Computed values

compound; symmetry; case; theory; remark; result; experimental value
CaAu2Sn2; C2/m; -; optB88-vdW; doubtful: it includes the strain energy of another functional's geometry; ΔH_f -0.40 eV per atom; -
La₂Ir₂Zn; Immm; -; r²SCAN; -; ΔH_f -0.75 eV per atom; -
Y₂SnGe; Amm2; 3/3 superlattice; r2SCAN+D3(BJ); doubtful: it includes the strain energy of another functional's geometry; ΔH_f -0.95 eV per atom; -
Sr₃Ca₃Sn₂O; P3m1; 1/1 superlattice; MACE-MPA-0 (machine-learned potential); -; ΔH_f -1.03 eV per atom; -
SnPbMg₂Se₂Te₂; P3m1; 2/2 superlattice; SG4; -; ΔH_f -0.58 eV per atom; -
Cu₂C₂N₂SeS; Pm; 1/1 superlattice; r²SCAN; -; ΔH_f 0.16 eV per atom; -
SbRh₃; Pm3̄m; -; r²SCAN; -; V/N 15.1 A^3/atom; -
wurtzite ZnS; P63mc; -; HSE06; -; "stiffness matrix element C33 143.1 GPa; stiffness matrix element C44 29.00 GPa; Poisson's ratio from the Hill-averaged bulk and shear moduli 0.302; aggregate compressional wave velocity V_P 5.448 km s⁻¹; polycrystalline transverse sound velocity 2.901 km s⁻¹; elastic Debye temperature θ_D 355.6 K"; "C33 138 GPa (single crystal, ultrasonic), C44 28.6 GPa, Poisson's ratio 0.31 (single crystal); ZnS (F-43m): longitudinal speed of sound 5.4 km/s (from the elastic moduli and density), transverse speed of sound 2.78 km/s (from the shear modulus and density); ZnS (zincblende, F-43m): Debye temperature 315 K"
BeHgSi2As4; I-4; -; HSE06; -; calculated band gap E_g 1.72 eV; -
FePtCo₂Mn₄Pd₄; P1; 2/2 superlattice; MACE-MPA-0 (machine-learned potential); not the ground state; elastic Debye temperature θ_D 315.9 K; -
TaRh; P4/mmm; -; M11-L; -; mean density of states in a window of roughly ±0.4 eV centred on E_F 0.815 states/eV per atom; -
MgPtAl; P6₃/mmc; -; r²SCAN; -; ΔH_f -0.86 eV per atom; -
ZnSnO₃; -; free-standing 2D crystal, two monolayers stacked with a 180° twist, oxygen above deeper-lying oxygen; HSE12s; doubtful; VBM depth below vacuum 6.53 eV; -
BaZnSbF; P4/nmm; -; optPBE-vdW; doubtful: it includes the strain energy of another functional's geometry; ΔH_f -1.91 eV per atom; -
NaPoSeS; I4̄m2; 1/1 superlattice; PET-MAD-S 1.6 (machine-learned potential); -; V/N 25.5 A^3/atom; -
LaScPd₂InGa; P2/c; 2/2 superlattice; r²SCAN; -; ΔH_f -0.85 eV per atom; -